{"compound": "Au", "space_group": "Fm-3m", "experimental value": "bulk modulus 171 GPa (isothermal)", "method": "SevenNet-0 (machine-learned potential)", "bulk elastic modulus [GPa]": 135}
{"compound": "LiSb", "space_group": "P4/mmm", "method": "vdW-DF", "bulk elastic modulus [GPa]": 37}
{"compound": "NbP", "space_group": "Fm-3m", "experimental value": "NbP (I41md): bulk modulus 207 GPa (synchrotron XRD in a diamond anvil cell)", "method": "MACE-MPA-0 (machine-learned potential)", "bulk elastic modulus [GPa]": 138}
{"compound": "tetragonal CuSnO2", "space_group": "I4mm, no. 107", "method": "MACE-MPA-0 (machine-learned potential)", "bulk elastic modulus [GPa]": 105}
{"compound": "orthorhombic GaBPSb", "space_group": "Pmm2, no. 25", "method": "PET-OMAD-S (machine-learned potential)", "remark": "doubtful: it relaxed to a cell whose proportions differ from the given one's by over 8%", "bulk elastic modulus [GPa]": 88}
{"compound": "LiCa4GaAs4", "space_group": "Cm", "method": "PET-OMat-S (machine-learned potential)", "bulk elastic modulus [GPa]": 41}
{"compound": "monoclinic Pt2Co2SiTi3", "space_group": "Pm, no. 6", "method": "PET-OMat-S (machine-learned potential)", "bulk elastic modulus [GPa]": 177}
{"compound": "NbNiAl2", "space_group": "I-4m2", "method": "DFT-PBEsol", "bulk elastic modulus [GPa]": 152}
{"compound": "cubic V4CN3", "space_group": "Pm-3m, no. 221", "method": "TPSS", "bulk elastic modulus [GPa]": 327}
{"compound": "cubic Fe (elemental iron)", "space_group": "Fm-3m, no. 225", "experimental value": "Fe (Im-3m): bulk modulus 165 GPa", "method": "SevenNet-l3i5 (machine-learned potential)", "bulk elastic modulus [GPa]": 123}
{"compound": "rhombohedral La2PbHfO6", "space_group": "R-3, no. 148", "method": "DFT-PBEsol", "bulk elastic modulus [GPa]": 98}
{"compound": "tetragonal Ba2ScTaO6", "space_group": "P4/mmm, no. 123", "method": "SevenNet-l3i5 (machine-learned potential)", "bulk elastic modulus [GPa]": 141}
{"compound": "trigonal TiSiC2", "space_group": "P3m1, no. 156", "method": "MACE-MPA-0+D3(BJ) (machine-learned potential)", "bulk elastic modulus [GPa]": 182}
{"compound": "tetragonal Ge3Sn", "space_group": "P-4m2, no. 115", "method": "GFN1-xTB (tight binding)", "bulk elastic modulus [GPa]": 69}
{"compound": "rocksalt scandium(III) nitride", "experimental value": "bulk modulus 221 GPa (powder, synchrotron XRD in a diamond anvil cell to 53.9 GPa)", "method": "SevenNet-0 (machine-learned potential)", "bulk elastic modulus [GPa]": 179}
{"compound": "trigonal Sn3S2Se", "space_group": "P-3m1, no. 164", "system": "in the Pb3S2Se lattice", "method": "DFT-PBEsol", "bulk elastic modulus [GPa]": 42}
{"compound": "tetragonal Ga2AlAs2Bi", "space_group": "I-4m2, no. 119", "system": "in the Ga2AlAs2Sb lattice", "method": "PET-MAD-S 1.6 (machine-learned potential)", "bulk elastic modulus [GPa]": 67}
{"compound": "ReO3-type scandium(III) fluoride", "experimental value": "bulk modulus 61 GPa (290 K, neutron powder diffraction)", "method": "DFT-PBE", "bulk elastic modulus [GPa]": 90}
{"compound": "rhombohedral KNbO3", "space_group": "R3m", "system": "at 2 GPa", "experimental value": "KNbO3 (perovskite, Amm2) at ambient pressure: bulk modulus 138 GPa", "method": "MACE-MPA-0 (machine-learned potential)", "bulk elastic modulus [GPa]": 110}
{"compound": "trigonal GaAlP2", "space_group": "P3m1, no. 156", "method": "PET-MAD-S 1.6 (machine-learned potential)", "bulk elastic modulus [GPa]": 81}
{"compound": "trigonal Zn2SeTe", "space_group": "P3m1, no. 156", "method": "Stillinger-Weber (force field)", "bulk elastic modulus [GPa]": 78}
{"compound": "tetragonal MoAs (molybdenum monoarsenide)", "space_group": "I4_1md, no. 109", "method": "PET-OMAD-S (machine-learned potential)", "bulk elastic modulus [GPa]": 189}
{"compound": "Co2PtCu4", "space_group": "R3m", "method": "MACE-MPA-0 (machine-learned potential)", "bulk elastic modulus [GPa]": 154}
{"compound": "Cu (copper)", "experimental value": "bulk modulus 138 GPa (fcc)", "method": "WC", "bulk elastic modulus [GPa]": 170}
{"compound": "cubic V (vanadium metal)", "space_group": "Im-3m, no. 229", "experimental value": "bulk modulus 155 GPa (bcc)", "method": "DFT (LDA)", "bulk elastic modulus [GPa]": 208}
{"compound": "B2 TiCu", "method": "DFT-r2SCAN", "bulk elastic modulus [GPa]": 140}
{"compound": "cubic NiNaF3", "space_group": "Pm-3m, no. 221", "system": "in the NiHgF3 lattice", "method": "MACE-MPA-0 (machine-learned potential)", "bulk elastic modulus [GPa]": 59}
{"compound": "tetragonal SnPbTi2O6", "space_group": "P4mm, no. 99", "method": "MACE-MPA-0 (machine-learned potential)", "bulk elastic modulus [GPa]": 68}
{"compound": "hexagonal K3Cl2I", "space_group": "P-6m2, no. 187", "method": "SevenNet-l3i5+D3(BJ) (machine-learned potential)", "bulk elastic modulus [GPa]": 15}
{"compound": "trigonal SnCd2SeTe2", "space_group": "P-3m1, no. 164", "method": "PET-OMat-S (machine-learned potential)", "bulk elastic modulus [GPa]": 46}
{"compound": "trigonal In3GaSe3S", "space_group": "P3m1, no. 156", "method": "PBE+D3(BJ)", "bulk elastic modulus [GPa]": 28}
{"compound": "rhombohedral CuNbO3", "space_group": "R-3, no. 148", "method": "SevenNet-0 (machine-learned potential)", "bulk elastic modulus [GPa]": 59}